DFT results

| crystal | symmetry | system | method | remark | result | measured |
|---|---|---|---|---|---|---|
| cubic TiNbVIr | F$\bar{4}$3m, No. 216 | - | r2SCAN+SOC | - | density of states within about 0.2 eV of the Fermi energy 0.646 states/eV per atom; Fermi-surface average of v$_F$ 4.073 10⁵ m/s | - |
| trigonal Cd$_3$Se$_2$Te | P31m, No. 157 | Sb$_{Cd}$ (next to 4 Se), 1 in 18 | MACE-MPA-0+D3(BJ) (machine-learned potential) | - | ΔE$_{sub}$ 1.9 eV | - |
| (110) tetragonal Ta$_5$W$_4$Al surface | P4/mmm, No. 123 | 9.2 Å film | HSE12s | doubtful | density of states within about 0.2 eV of the Fermi energy 0.569 states/eV per atom | - |
| monoclinic In$_2$GaP$_3$ | Cm, No. 8 | V$_{P}^{0}$ (site 1 of 6), 36-atom cell, from the pure elements | DFT (PBEsol) | doubtful | energy of formation 2.7 eV | - |
| Ba2H3Br | P-3m1 | - | HSE06 hybrid DFT | - | calculated maximum bandgap in the neighbourhood of the Fermi energy 3.054 eV; calculated gap between the highest occupied and lowest unoccupied levels 3.054 eV | - |
| triclinic PbSnSTe | P$\bar{1}$, No. 2 | - | DFT (PBEsol) | - | unit-cell edge length a 4.292 Å; unit-cell edge length b 7.456 Å; c 7.471 Å | - |
| orthorhombic Hf$_3$NbC$_4$ | Cmmm, No. 65 | V$_{C}^{0}$ (next to 5 Hf and 1 Nb), 32-atom cell | r2SCAN meta-GGA | - | mean outward relaxation of the nearest neighbours around the defect 0.087 Å; max. displacement of host atoms 0.139 Å | - |
| orthorhombic YGe | Pnma, No. 62 | Al$_{Ge}$, 1 in 16 | HSE06 hybrid DFT | doubtful: it includes the strain energy of another functional's geometry | ΔE$_{sub}$ 0.7 eV | - |
| (100) orthorhombic BaAg$_5$Zn$_2$ surface | Immm, No. 71 | 10.4 Å film | r2SCAN meta-GGA | - | electron work function 3.4 eV | - |
| tetragonal Au$_7$GaSn$_2$Sb$_2$ | I4/mmm, No. 139 | Ga$_{Au}^{0}$ (10-fold site), 24-atom cell | BEEF-vdW | - | density of states within about 0.4 eV of the Fermi energy 0.435 states/eV per atom | - |
| InSn | I41/amd | - | r2SCAN meta-GGA | - | V/N 27 Å^3/atom | - |
| (100) tetragonal MgZnO$_2$ surface | P4/nmm, No. 129 | 9.0 Å film | HSE06 hybrid DFT | - | calculated smallest direct gap 2.425 eV | MgZnO2 (alloy, P63mc): band gap = 4.5 eV (film) |
| CaCoTeO6 | P312 | neutral Li interstitial, 27-atom cell | r2SCAN meta-GGA | doubtful: the run may have ended in a false, metastable or unconverged electronic or spin state | density of states within about 0.4 eV of the Fermi energy 0.368 states/eV per atom; near-E$_F$ spin polarization -82.28 %; maximum local spin moment 0.549 Bohr magnetons | - |
| orthorhombic Hg$_3$STe$_2$ | Imm2, No. 44 | - | PET-MAD-S 1.6 (machine-learned potential) | without LO-TO splitting | ω$_{max}$(Γ) 237 cm-1 | - |
| Ti2TaNbAl10Hg2 | Pmm2 | close pair | mBEEF | doubtful: it includes the strain energy of another functional's geometry | defect pairing energy (negative when pairing is favourable) -0.777 eV | - |
| monoclinic Pt$_6$Ni$_5$Al | C2/m, No. 12 | Ir$_{Pt}$ (next to 1 Al, 7 Ni and 4 Pt), 16.7% Ir | DFT-LDA | - | density of states within about 0.4 eV of the Fermi energy 1.493 states/eV per atom; near-E$_F$ spin polarization -8.60 %; total spin moment m$_s$ of the cell 1.391 Bohr magnetons; maximum local spin moment 0.316 Bohr magnetons | - |
| monoclinic BaO₈P₂Th | #15 | neutral Th on the Ba site, 48-atom supercell, elemental reference states | DFT (PBEsol) | - | energy of formation 5.3 eV | - |
| trigonal Ta$_3$NbSe$_8$ | P$\bar{3}$m1, No. 164 | - | r2SCAN meta-GGA | - | density of states within about 0.4 eV of the Fermi energy 0.495 states/eV per atom | - |
| Mg2In9Ga | P4/mmm | Sn substituting for Mg, 1 in 4 | r2SCAN+rVV10 | - | ΔE$_{sub}$ 0.5 eV | - |
| TiCoAl2 | P4/mmm | neutral Al vacancy, 32-atom cell, from the pure elements | r2SCAN meta-GGA | - | energy of formation 3.4 eV | - |
| (001) MoSi2-type OsAl$_2$ surface | - | 8.3 Å film | HSE12 | doubtful: it includes the strain energy of another functional's geometry | specific surface energy 2.3 J/m2 | - |
| MgLaNiAl | Cmc21 | (110) surface, 4.0 Å film | r2SCAN+rVV10 | - | density of states within about 0.2 eV of the Fermi energy 0.834 states/eV per atom | - |
| La2Ni3 | Cmce | (110) surface, 6.6 Å film | vdW-DF | - | density of states within about 0.2 eV of the Fermi energy 0.664 states/eV per atom | - |
| InBiO4 | P2/c | F substituting for O (next to 2 Bi and 1 In), 1 in 16 | TASK | - | calculated maximum bandgap in the neighbourhood of the Fermi energy 2.457 eV; calculated gap between the highest occupied and lowest unoccupied levels 0.000 eV | - |
| (001) cubic SrSnF$_6$ surface | Fm$\bar{3}$m, No. 225 | 13.1 Å film | r2SCAN meta-GGA | - | EA 3.3 eV | - |
| (100) monoclinic TiTa$_2$W$_2$Mo$_4$ surface | C2/m, No. 12 | 12.8 Å film | HSE06 hybrid DFT | doubtful: it includes the strain energy of another functional's geometry | specific surface energy 3.4 J/m2 | - |
| (110) monoclinic Ag$_4$CuAl$_3$ surface | P2/m, No. 10 | 12.3 Å film | r2SCAN meta-GGA | - | average nearest-neighbor distance ⟨d$_{NN}$⟩ 2.674 Å; film thickness measured between the outermost atomic centers 11.10 Å; smallest interatomic separation 2.627 Å | - |
| rock-salt scandium monoselenide | Fm$\bar{3}$m, No. 225 | Li$_{Sc}$, 1 in 16 | r2SCAN meta-GGA | - | ΔE$_{sub}$ -0.5 eV | - |
| H2 Lu1 O2 Sc1 Se2 | Pm, #6 | - | BEEF-vdW | - | hole effective mass m$_h$* harmonically averaged over directions 0.714 m_0 | - |
| rhombohedral Ba$_2$Mg$_3$Al | R$\bar{3}$m, No. 166 | V$_{Mg}^{0}$, 24-atom cell | DFT (PBEsol) | - | density of states within about 0.4 eV of the Fermi energy 0.824 states/eV per atom | - |
| monoclinic Ga$_3$S$_4$ | C2/m, No. 12 | - | BEEF-vdW | - | V/N 20 Å^3/atom | - |
| orthorhombic Y$_2$Te$_3$ (yttrium(III) telluride) | Fddd, No. 70 | (001)-oriented surface, 12.9 Å film | HSE06 hybrid DFT | - | EA 3.7 eV | - |